DFT results

| Formula | Symmetry | Case | Method | Remark | Result | experiment |
|---|---|---|---|---|---|---|
| CoSr2SbO6 | C2/m, #12 | - | r2SCAN+U+rVV10 | - | formation energy -2.30 eV per atom | - |
| tavorite-type VPO4F | - | - | Boltzmann equation in the hybrid HSE06 | without scattering by spins | ratio of the best direction's lattice thermal conductivity to the worst's at 300 K by the Boltzmann equation in HSE06 2.41; lattice thermal conductivity in its worst direction at 300 K by the Boltzmann equation in HSE06 5.25 W/(m K); mean lattice thermal conductivity in HSE06 at 300 K 9.15 W/(m K) | - |
| Pt4Ir5(301) | I4/mmm, #139 | - | r²SCAN | - | work function 5.61 eV | - |
| CdHgMg2Se4 | I-42m, #121 | - | r2SCAN+rVV10 | - | density 5.15 g/cm³; energy above competing phases 26 meV/atom; cohesive energy 3.02 eV/atom | - |
| Tb4TeS3 | P63/mmc | - | r2SCAN+rVV10, for the best-conducting or the mean polarisation | above a zero of ε1 at 2.89 eV that is too damped to count | energy of the lowest plasmon for the best-conducting or the mean polarisation 17.89 eV | - |
| VTeI | I-4m2 | - | HSE06 | - | calculated least direct gap 1.18 eV | - |
| MoBiO4 | Cmcm, #63 | - | r²SCAN | - | bulk modulus 136 GPa | - |
| Pr5Co2B6 | R-3m | - | r²SCAN | - | product of λ and the phonons' mean square energy 184 meV²; logarithmic mean energy of the phonons that couple in r2SCAN 18.6 meV | - |
| InZn2PN4 | Pmn2_1, #31 | temperature: 300, mass of: In, mass: 65.4 | Boltzmann equation in r2SCAN, with In's mass set to 65.4 | - | mean lattice thermal conductivity at 300 K by the Boltzmann equation in r2SCAN, with one element's mass changed 30.38 W/(m K); lattice thermal conductivity in its best direction at 300 K by the Boltzmann equation in r2SCAN, with one element's mass changed 33.48 W/(m K); lattice thermal conductivity in its worst direction at 300 K by the Boltzmann equation in r2SCAN, with one element's mass changed 26.04 W/(m K); ratio of the best direction's lattice thermal conductivity to the worst's at 300 K by the Boltzmann equation in r2SCAN, with one element's mass changed 1.29; mean lattice thermal conductivity with one isotope of each element at 300 K by the Boltzmann equation in r2SCAN, with one element's mass changed 31.67 W/(m K); mean width of the phonons, as a share of their frequency, at 300 K by the Boltzmann equation in r2SCAN, with one element's mass changed 0.81 % | - |
| Cu2CdGeS4 | I-42m | - | HSE06 | - | calculated least direct gap 1.66 eV; density 4.54 g/cm³; energy above competing phases -18 meV/atom | Cu2CdGeS4 (orthorhombic wurtzite-like, Pmn21): band gap 2.05 eV (quoted from earlier experiment); Cu2CdGeS4 (orthorhombic, Pmn21): density 4.6 g/cm³ (calculated from X-ray cell) |
| WTa3Te2S6 | Imm2, #44 | - | r2SCAN, from the optical spectrum | - | plasma energy of the free electrons 2.19 eV | - |
| Cu2Al2SeS3 | C2 | - | r²SCAN | - | formation energy -0.91 eV per atom | - |
| BiNd2O2 | I4/mmm, #139 | wavelength: 633, thickness: 10 | PBEsol | - | least plasma energy over polarisations 0.23 eV; ratio of the second-greatest to the greatest of the three principal plasma energies 1; width of the clear window above the lowest plasmon 0.30 eV; reflectance at 633 nm 24 %; plasmonic quality −ε1/ε2 at 633 nm 0.00; lightness L* 48 | - |
| La5B2N6 | C2/m | - | r²SCAN | - | calculated band gap 0.00 eV | - |
| double perovskite LiBa2ReO6 | Fm-3m | - | r²SCAN | - | formation energy -2.59 eV per atom | - |
| Bi2TeO6(011) | P2_1/c, #14 | - | r²SCAN | - | ionization energy 6.31 eV | - |